Calculated properties

Q: What does PET-OMat-S (machine-learned potential) give for Ge1 La1 Mg1 [I41md]?
A: The average volume per atom is 26.0 Å3/atom.

Q: What does GGA-PBEsol give for Nb1 P2 Ru1 [P3m1] (at 6 GPa)?
A: The average volume per atom is 16.2 Å3/atom.

Task: estimate the PET-OMAD-S (machine-learned potential) result for Ir3 Ru4 [P3m1] (at 6 GPa).
Answer: average volume per atom 13.4 Å3/atom

Task: estimate the GGA-PBEsol result for ZrOS (zirconium oxysulfide) [P-4m2] (at 15 GPa).
Answer: average volume per atom 14.7 Å3/atom
In the lab, ZrOS (P213) at ambient pressure shows a volume of 15.40 Å³/atom (diffraction).